Simulation summary

When tetragonal NiBaS₂ (space group P4/nmm) (uniaxial [001] strain of +1%) is calculated with DFT (PBE), the near-Fermi-level density of states (DOS, window half-width ≈ 0.2 eV) is 0.501 states/eV per atom, the total energy per atom referenced to zero strain is 0.568 meV/atom and the uniaxial normal stress (compression negative) is 0.925 GPa.
When orthorhombic Ni₂Sr₃O₅ (space group Immm) is calculated with rigid-ion Morse (force field) (remark: doubtful: it relaxed to a cell whose proportions differ from the given one's by over 8%), the G_VRH is 46.08 GPa and the Hill-averaged Young's modulus is 118.0 GPa.
When B20 CoSi (-4.5% (001) biaxial strain) is calculated with DFT (PBEsol) (remark: without LO-TO splitting), the maximum zone-center phonon frequency (no LO-TO splitting) is 508 1/cm. Measurements on unstrained CoSi (P213) find a highest zone-centre phonon of 420 cm⁻¹ (single crystal, infrared reflectivity).
We ran DFT (PBE) on 2H-InCuO₂ (+2.4% shear deformation between [112̄0] and [0001]) (remark: without LO-TO splitting) and found that its maximum zone-center phonon frequency (no LO-TO splitting) is 676 1/cm. Experiment gives unstrained InCuO2 (3-layer polytype, R-3m) a highest zone-centre phonon of 678 cm⁻¹ (powder, Raman).
When ZnO (+5.4% shear deformation between [11̄00] and [0001]) is calculated with SevenNet-0 (machine-learned potential), the total energy per atom referenced to zero strain is 3.946 meV/atom and the shearing stress is 1.890 GPa.
We ran DFT (PBEsol) on orthorhombic ordered KTa₀.₅Nb₀.₅O₃ (space group Amm2) and found that its cell volume per atom is 13 Å3/atom.
When trigonal Nb₂TaC₃ (space group P3̄m1) (-0.8% (0001) biaxial strain) is calculated with DFT (PBE), the unit-cell parameter a is 3.139 Å, the lattice parameter c is 7.803 Å, the ρ_calc is 10.04 g/cm3, the average nearest-neighbour interatomic distance is 2.225 Å, the minimum first-shell distance around Nb is 2.226 Å and the distance from Nb to its farthest first-shell neighbor is 2.242 Å.
When cubic AgNi (space group Pm3̄m) is calculated with DFT (PBEsol) (remark: doubtful), the near-Fermi-level density of states (DOS, window half-width ≈ 0.2 eV) is 1.199 states/eV per atom and the spin polarization near E_F is -53.54 %.
When trigonal Sn₄In₂CuAu (space group P3̄m1) (-2.4% (101̄0) biaxial strain) is calculated with PET-OMat-S (machine-learned potential), the total energy per atom referenced to zero strain is 3.019 meV/atom and the direction-averaged in-plane stress σ_ip (positive for tension) is -0.697 GPa.
When trigonal ordered Sn₀.₅Si₁.₅GeC (space group P3m1) is calculated with DFT (PBE), the cell volume per atom is 16 Å3/atom.
We ran DFT (PBEsol) on hexagonal Al₃Zr₄C₆ (space group P6₃/mmc) and found that its cell volume per atom is 12 Å3/atom.
When tetragonal ordered Ga₀.₆Al₀.₄N (space group I4̄m2) (uniaxial [100] strain of +2%) is calculated with PET-MAD-S 1.6 (machine-learned potential), the cell volume per atom is 11 Å3/atom.
We ran DFT (LDA) on trigonal RuCo₂Si₆ (space group P3̄m1) and found that its near-Fermi-level density of states (DOS, window half-width ≈ 0.2 eV) is 0.342 states/eV per atom.
When tetragonal CrHfC₂ (space group P4/mmm) is calculated with MACE-MPA-0 (machine-learned potential) (remark: not the ground state), the cell volume per atom is 11 Å3/atom.
When rhombohedral InAuTeSe (space group R3m) is calculated with DFT (PBEsol), the near-Fermi-level density of states (DOS, window half-width ≈ 0.2 eV) is 0.540 states/eV per atom and the mean Fermi velocity ⟨v_F⟩ is 7.102 10⁵ m/s.
When PtCu2 (space group P-3m1) is calculated with DFT (PBEsol), the ρ_calc is 13.89 g/cm3, the average nearest-neighbour interatomic distance is 2.543 Å, the unit-cell parameter a is 2.660 Å, the lattice parameter c is 6.285 Å and the Cu-site bond length averaged over the 12 nearest neighbours is 2.615 Å.